{"compound": "Nb2W2CN3", "space_group": "P3m1", "method": "hybrid DFT (HSE06)", "computed band-gap energy [eV]": 0.00}
{"compound": "scheelite lutetium vanadate", "system": "+2.4% (110) biaxial strain", "measured": "unstrained LuVO4 (I41/amd): volume = 12.80 Å³/atom (298 K, diffraction)", "method": "SevenNet-0 (machine-learned potential)", "V/N [Å^3/atom]": 11.9}
{"compound": "tetragonal In4PbS3", "space_group": "I4/mmm, no. 139", "method": "DFT (r2SCAN)", "remark": "without LO-TO splitting", "top zone-centre optical mode [cm^-1]": 205}
{"compound": "monoclinic BeCd2Se3", "space_group": "Cc, no. 9", "method": "PET-OMat-S (machine-learned potential)", "remark": "without LO-TO splitting", "top zone-centre optical mode [cm^-1]": 451}
{"compound": "TiNb3B4", "space_group": "Pmm2", "method": "hybrid DFT (HSE06)", "lowest ω_opt(Γ) (< 0 if imaginary) [cm^-1]": 165.7}
{"compound": "BaNi2P2", "space_group": "I4/mmm", "system": "at 4.5 GPa", "measured": "BaNi2P2 (I4/mmm) at ambient pressure: a = 3.947, c = 11.82 Å", "method": "DFT (r2SCAN)", "a-axis lattice constant [Å]": 3.848, "lattice parameter c [Å]": 11.80, "calculated density [g/cm3]": 6.021, "mean nearest-neighbor separation [Å]": 2.429, "minimum distance from Ba to its nearest neighbors [Å]": 3.294, "maximum first-shell bond length around barium [Å]": 4.042}
{"compound": "PbHgZn2S4", "space_group": "R3m", "method": "hybrid DFT (HSE06)", "computed E_g (direct) [eV]": 1.832}
{"compound": "cubic Co7Ag", "space_group": "Fm-3m, no. 225", "method": "MACE-MPA-0 (machine-learned potential)", "ΔE_f [eV per atom]": 0.23}